PBEsol gives orthorhombic Zn<sub>6</sub>AuNi<sub>5</sub> (Pmmm, #47) (ε<sub>biax</sub> = +2% in the (100) plane) a volume of 12.2 Å³/atom.

MACE-MPA-0 (machine-learned potential) predicts that NaLi2H3 (P-3m1) (+1% uniaxial strain along [11-20]) has a volume of 10.1 Å³/atom.

SevenNet-l3i5 (machine-learned potential) predicts that orthorhombic GaLaO<sub>3</sub> (Imma, #74) has a volume of 12.2 Å³/atom. Experiment gives GaLaO3 (Pnma) a volume of 11.74 Å³/atom (diffraction).

PBEsol predicts that Si4Ge2CSn (P3m1) (P3m1 order with 23% unlike pairs) has a volume of 19.6 Å³/atom.

PBEsol predicts that monoclinic WO<sub>3</sub> (P2<sub>1</sub>/c, #14) (ε<sub>biax</sub> = -1.2% in the (100) plane) has a volume of 13.5 Å³/atom. As measured, unstrained WO3 (P21/c) has a volume of 13.24 Å³/atom (diffraction).

PBE gives trigonal NiCoNa<sub>2</sub>O<sub>4</sub> (P-3m1, #164) a volume of 9.9 Å³/atom.

PBEsol gives tetragonal SnBaO<sub>2</sub>S (P4/mmm, #123) a volume of 17.7 Å³/atom.

rev-vdW-DF2 predicts that cubic WS<sub>3</sub> (Pm-3m, #221) (under 3 GPa pressure) has a volume of 24.7 Å³/atom.

rev-vdW-DF2 predicts that magnesium copper oxide (MgCuO2) (No. 8) has a volume of 11.1 Å³/atom.

PBEsol predicts that 51R-SiC (R3m) (+0.5% biaxial strain in the (0001) plane) has a volume of 10.4 Å³/atom. In experiments on unstrained SiC (51-layer polytype, R3m), the volume is 10.34 Å³/atom (diffraction).

MACE-MPA-0 (machine-learned potential) gives RuNiSi4 (P4/mmm) (remark: doubtful: it relaxed to a cell whose proportions differ from the given one's by over 8%) a volume of 14.4 Å³/atom.

PBE gives rhombohedral WGa<sub>3</sub>In<sub>3</sub>O<sub>12</sub> (R3, #146) (ε<sub>biax</sub> = -1% in the (0001) plane) a volume of 11.7 Å³/atom.

LDA predicts that tetragonal Sn<sub>2</sub>Ag<sub>3</sub>Ni<sub>3</sub> (P-4m2, #115) (ε<sub>biax</sub> = -3% in the (110) plane) has a volume of 14.7 Å³/atom.

SevenNet-l3i5 (machine-learned potential) gives monoclinic Pd<sub>3</sub>Co<sub>5</sub> (Pm, #6) (ε<sub>biax</sub> = -1% in the (100) plane) a volume of 12.7 Å³/atom.

PBEsol predicts that CaPdF6 (R-3) (-3% biaxial strain in the (0001) plane) has a volume of 13.8 Å³/atom. In the lab, unstrained CaPdF6 (R-3) shows a volume of 14.18 Å³/atom (diffraction).

r²SCAN gives hexagonal W<sub>2</sub>TiCN<sub>2</sub> (P-6m2, #187) a volume of 10.1 Å³/atom.

PBE+D3(BJ) predicts that Al3P2As (P3m1) (-1% uniaxial strain along [0001]) has a volume of 21.0 Å³/atom.

EAM (force field) predicts that orthorhombic NiPtCoFe (Pmmm, #47) has a volume of 11.7 Å³/atom.

PBE gives monoclinic Sc<sub>4</sub>N<sub>3</sub>F<sub>3</sub> (C2, #5) a volume of 13.1 Å³/atom.

rigid-ion Morse (force field) predicts that ordered Ca0.5Ba0.5TiO3 (P4/mmm, #123) has a volume of 12.1 Å³/atom.

PET-OMAD-S+D3(BJ) (machine-learned potential) predicts that tetragonal V<sub>2</sub>LuYO<sub>8</sub> (I-4m2, #119) (ε<sub>biax</sub> = +2% in the (001) plane) has a volume of 13.2 Å³/atom.

rigid-ion Morse (force field) predicts that LiCrTiO4 (Imma) (+2.4% biaxial strain in the (010) plane) has a volume of 11.0 Å³/atom.

PBE gives monoclinic SnNiLa<sub>2</sub>O<sub>6</sub> (P2<sub>1</sub>/c, #14) (treated as non-magnetic) a volume of 13.2 Å³/atom.

PBEsol predicts that MoRu3 (P63/mmc) has a volume of 13.7 Å³/atom.

PBE predicts that Co2NiSi6 (Immm) has a volume of 12.9 Å³/atom.

PBE gives B2Te5 (I4/m) a volume of 27.8 Å³/atom.

rev-vdW-DF2 gives orthorhombic Cd<sub>4</sub>SSe<sub>2</sub>Te (Pmm2, #25) a volume of 23.8 Å³/atom.

PBEsol gives tetragonal ordered W<sub>0.75</sub>Mo<sub>0.25</sub>O<sub>3</sub> (P4mm, #99) (under 8 GPa pressure) a volume of 13.3 Å³/atom.

revTPSS predicts that rhombohedral TiZr<sub>2</sub>HfSe<sub>8</sub> (R3m, #160) has a volume of 21.0 Å³/atom.

LDA gives trigonal V<sub>4</sub>TaHfN<sub>6</sub> (P3m1, #156) (ε<sub>biax</sub> = -0.8% in the (10-10) plane) a volume of 9.0 Å³/atom.

PBEsol predicts that alpha-V2O5 (Pmmn) has a volume of 12.5 Å³/atom. Experimentally, V2O5 (Pmmn) has a volume of 12.65 Å³/atom (diffraction).

PBE gives monoclinic NiPdGeSi (P2<sub>1</sub>/m, #11) (ε<sub>biax</sub> = +1.5% in the (001) plane) a volume of 14.6 Å³/atom.